DFT results

crystal & space group & case & functional & calculated min. direct gap [eV] & measured \\
\hline
cubic perovskite strontium hafnate & - & - & HSE06@PBE & 5.875 & SrHfO3 (Pnma): band gap = 6.1 eV (film, spectroscopic ellipsometry) \\
InCu$_7$O$_4$ & P2/m, no. 10 & (100) biaxial strain, ε$_∥$ = +3%, ε$_⊥$ = 0 & r²SCAN & 0.883 & - \\